DFT results

With a Pourbaix diagram (r²SCAN, with tabulated energies of ions and oxides), we obtain for SrReO4 (Cmcm) (pH: 7) a driving force to decompose in water at pH 7 and 0 V of 0.48 eV per atom, a share of its atoms other than O and H that dissolve or leave as gas at pH 7 and 0 V of 50 % and a volume of the solids with oxygen that it turns into at pH 7 and 0 V, over its own of 0.0.

With a Pourbaix diagram (r²SCAN+rVV10, with tabulated energies of ions and oxides), we obtain for TbYSb2 (P4/mmm) (pH: 7) a driving force to decompose in water at pH 7 and 0 V of 1.65 eV per atom, a share of its atoms other than O and H that dissolve or leave as gas at pH 7 and 0 V of 50 % and a volume of the solids with oxygen that it turns into at pH 7 and 0 V, over its own of 0.0.